Simulation summary

DFT (PBE) predicts that α-FePO4 (P3121) (remark: not the ground state) has a theoretical energy gap of 1.18 eV.
DFT (PBE) gives a nanosheet of PbSTe a theoretical energy gap of 0.00 eV.
HSE06@PBE predicts that tetragonal lithium zinc phosphate (I-4) (ε = +2% along [001], all other strain components zero) has a theoretical energy gap of 6.10 eV.
In experiments on SiC (F-43m), the band gap is 2.2 eV (3C, 298 K). HSE06@PBE predicts that 3C-SiC (F-43m) has a theoretical energy gap of 2.26 eV.
HSE06@PBE predicts that Au8O3S (P-42m) (+1.6% biaxial strain in the (001) plane, other dimensions held) has a theoretical energy gap of 1.37 eV.
In the lab, unstrained BeTe (F-43m) shows a band gap of 2.8 eV. GW (G0W0@PBEsol) predicts that wurtzite beryllium telluride (+1.5% equibiaxial strain in (0001)) has a theoretical energy gap of 3.02 eV.
DFT (PBEsol) predicts that monoclinic Sn3Ge3N8 (Pm) has a theoretical energy gap of 0.49 eV.
HSE06@PBE predicts that trigonal CH (P-3m1) has a theoretical energy gap of 4.86 eV.
r²SCAN+SOC gives trigonal Sb3B5N8 (P3m1) a theoretical energy gap of 0.00 eV.
PBE+D3+SOC predicts that LiMgIn2 (F-43m) (at 6 GPa) has a theoretical energy gap of 0.00 eV.
DFT (PBEsol) predicts that trigonal InScO3 (P3m1) (cell parameters taken from LuScO3) has a theoretical energy gap of 1.98 eV.
DFT-LDA predicts that monoclinic Sc5AlN6 (C2/m) (remark: doubtful: the gap is so narrow that the bands may be crossed or inverted) has a theoretical energy gap of 0.08 eV.
Experiment gives TiN (rock-salt (B1), Fm-3m) at ambient pressure a band gap of 0 eV (a metal, no gap). r2SCAN meta-GGA gives titanium nitride (at 12 gigapascals) a theoretical energy gap of 0.00 eV.
PBE+D3 gives ZnSiN2 (R3m) (on the lattice of ZnGeN2) a theoretical energy gap of 0.26 eV.
HSE06@PBE predicts that orthorhombic GeSi3O8 (Immm) (-1.5% equibiaxial strain in (010)) has a theoretical energy gap of 6.39 eV.
As measured, WMoS2Se2 (alloy, P63/mmc) has an optical gap of 1.74 eV (nanostructure, UV-Vis absorbance). optB88-vdW predicts that trigonal WMoS2Se2 (P3m1) (remark: doubtful: the gap is so narrow that the bands may be crossed or inverted) has a theoretical energy gap of 0.02 eV.